crystal  symmetry  system  method  remark  result  experiment
4H-SnSe2  P63mc  -  revM11  -  calculated band gap 5.36 eV  SnSe2 (P-3m1): band gap 1.02 eV
Ti$_2$Pt  I4/mmm  -  HSE06  -  calculated band gap 0.00 eV  -
HfScRu  Pmma  superlattice period 2 + 2  PBEsol  -  density of states within about 0.4 eV of the Fermi level 0.802 states/eV per atom  -
RbInAsH  P6$_3$mc  -  PET-OMAD-S (machine-learned potential)  -  formation energy -0.33 eV per atom  -
V$_2$Rh  C2/m  -  r2SCAN+SOC  doubtful: it includes the strain energy of another functional's geometry  formation energy -0.30 eV per atom  -
AlYAg$_2$  Fm-3m  -  r²SCAN  -  density 7.013 g/cm³; mean distance to the nearest neighbour 2.943 Å; lattice constant a 6.797 Å; mean distance from Al to its 8 nearest neighbours 2.943 Å  -
Sc4RuCuAgGa  R-3m  2 + 2 superlattice  r²SCAN  -  density of states within about 0.4 eV of the Fermi level 0.566 states/eV per atom  -
CuAu-ordered AlGaN$_2$  -  superlattice period 1 + 1  LDA  -  mean electronic relative permittivity 5.079; long-wavelength refractive index (mean over directions) 2.254; birefringence (extraordinary less ordinary index) -0.005  Al0.5Ga0.5N (alloy, P63mc): electronic permittivity 4.4 (film, in the basal plane, infrared ellipsometry)
CrP  P63/mmc  -  RPA@r2SCAN  -  formation energy -0.49 eV per atom  CrP (Pnma): formation enthalpy -124 kJ/mol (give or take 0.044, at 298 K, by chemical transport)
Pt4NiCu3  P4/mmm  -  EAM (force field)  -  elastic constant C44 83.37 GPa; highest zone-centre vibration of the computed cell 241.3 cm⁻¹; Poisson's ratio (Hill average) 0.377; longitudinal speed of sound in a polycrystal 4.017 km/s; transverse speed of sound in a polycrystal 1.786 km/s; elastic Debye temperature 256.8 K  -
TaTiCo2Pt2Al2  Pmm2  1 + 1 superlattice  WC  doubtful: it includes the strain energy of another functional's geometry  formation energy -0.56 eV per atom  -
FeCo$_4$  I4/m  -  PBEsol  -  largest spin moment on one atom 2.478 μB  -
PtGeSe  P2$_1$3  -  PET-MAD-S 1.6 (machine-learned potential)  -  bulk modulus 128 GPa  -
TiVB$_2$  Pmc2$_1$  superlattice period 2 + 2  PET-MAD-S 1.6 (machine-learned potential)  -  bulk modulus 196 GPa  -
YLuBi2O8  C2  1 + 1 superlattice  HSE06  -  formation energy -2.00 eV per atom  -
Sr$_2$CdSi  Amm2  -  r²SCAN  -  formation energy -0.38 eV per atom  -
HfFeIr$_2$Co$_2$Ga$_2$  P-4m2  -  PBEsol+DMFT  -  largest lasting moment of a d shell in the paramagnet 2.507 μB; largest instantaneous moment of a d shell 2.735 μB  -
ZrGeO$_4$  I4$_1$/amd  -  PBEsol  -  hole mass (harmonic mean over directions) 2.347 m_e; shear modulus (Hill average) 84.72 GPa; Young's modulus (Hill average) 223.4 GPa; elastic constant C11 356.2 GPa; elastic constant C12 79.51 GPa; elastic constant C13 141.4 GPa  -
HfZrCuAgSn4  Pmm2  1 + 1 superlattice  r²SCAN  -  density of states within about 0.4 eV of the Fermi level 0.411 states/eV per atom  -
Sc$_2$HfTl  P4/mmm  -  PBEsol  -  elastic Debye temperature 263.8 K  -
CuNiAlB$_2$  Cmmm  superlattice period 2 + 2  PET-OMat-S (machine-learned potential)  -  formation energy 0.01 eV per atom  -
Sc$_2$TaNbN$_4$  P3m1  superlattice period 3 + 3  PET-MAD-S 1.6 (machine-learned potential)  -  shear modulus (Hill average) 185.7 GPa; Young's modulus (Hill average) 448.0 GPa; Poisson's ratio (Hill average) 0.206; longitudinal speed of sound in a polycrystal 7.938 km/s; transverse speed of sound in a polycrystal 4.827 km/s; elastic Debye temperature 715.3 K  -
Ti$_2$Cr  I4/mmm  -  v2-sregTM  -  calculated band gap 0.00 eV  -
LiAu2  Fd-3m  -  LDA  doubtful: it includes the strain energy of another functional's geometry  formation energy -0.30 eV per atom  -
cubic perovskite BaZrO$_3$  -  -  optB88-vdW  -  volume 15.1 Å³ per atom  volume 14.73 Å³/atom (diffraction)
Ba$_2$Sr$_2$Pt$_2$AuZn  P3m1  superlattice period 4 + 4  BLYP  doubtful: differences from other cells or methods may come from unequal k-meshes, smearings or other settings  density of states within about 0.4 eV of the Fermi level 0.600 states/eV per atom  -
CuAuS$_2$F$_2$  P2/m  superlattice period 1 + 1  r2SCAN+D3(BJ)-ATM  -  volume 17.2 Å³ per atom  -
Al$_2$Ga$_2$N$_2$PAs  Amm2  superlattice period 1 + 1  PBEsol  -  volume 15.5 Å³ per atom  -
Ti$_3$MoCu$_2$  P4/mmm  -  r²SCAN  -  formation energy -0.09 eV per atom  -
ScTaIr2Sb2  Pmn21  -  PET-MAD-S 1.6 (machine-learned potential)  -  shear modulus (Hill average) 62.47 GPa; Young's modulus (Hill average) 162.9 GPa; highest zone-centre vibration of the computed cell 249.6 cm⁻¹; Poisson's ratio (Hill average) 0.304; longitudinal speed of sound in a polycrystal 4.375 km/s; transverse speed of sound in a polycrystal 2.322 km/s  -
RuBC  Pmm2  superlattice period 1 + 1  r²SCAN  -  volume 8.9 Å³ per atom  -
Pb$_3$SnSe$_4$  C2/m  -  SevenNet-0 (machine-learned potential)  -  volume 29.6 Å³ per atom  -